First-principles data

ZrMoN2 [Pnma], (1 1 2) surface plane by DFT (r2SCAN) => vacuum work function 4.06 eV
Cr3Te4 [C2/m] by DFT (r2SCAN) => site magnetic moment (max.) 3.57 Bohr magnetons, saturation magnetisation μ_0M_s 0.66 T, unsigned degree of spin polarisation at EF 99 %, E(lowest non-FM order) − E(FM) 29.9 meV per magnetic atom; vs lab value: ordered moment = 2.68 μB (monoclinic, single crystal, for Cr, 3 K, field-dependent magnetization M(H)), saturation moment per atom = 0.986 μB (monoclinic)
delafossite AgScO2 [R-3m] by DFT (r2SCAN) => calculated band-gap energy 2.52 eV; vs lab value: optical gap = 3.8 eV (powder, diffuse reflectance)
Mn2Rh [Cmcm] by DFT (r2SCAN) => site magnetic moment (max.) 3.78 Bohr magnetons, saturation magnetisation μ_0M_s 0.00 T, unsigned degree of spin polarisation at EF 0.00 %, E(lowest non-FM order) − E(FM) -288 meV per magnetic atom
Sb2AsS2 [C2/m], (2 0 -1) surface plane by r²SCAN+rVV10 => surface formation energy 0.27 J/m^2
Ag5Hg4P8Cl5 [C2/m] by DFT (r2SCAN) => E_f -0.38 eV per atom
Cd4TeSe3 [Pmm2] by derived from G₀W₀@HSE06 => ΔEg (G₀W₀ − HSE06) 0.40 eV
KV4O8 [I4/m] by PBEsol+DMFT at 600 K => magnetic-ion share of the DMFT DOS at the gap edge where that share is smaller (0 if gapless or if a wide band sets the gap) 0.00 %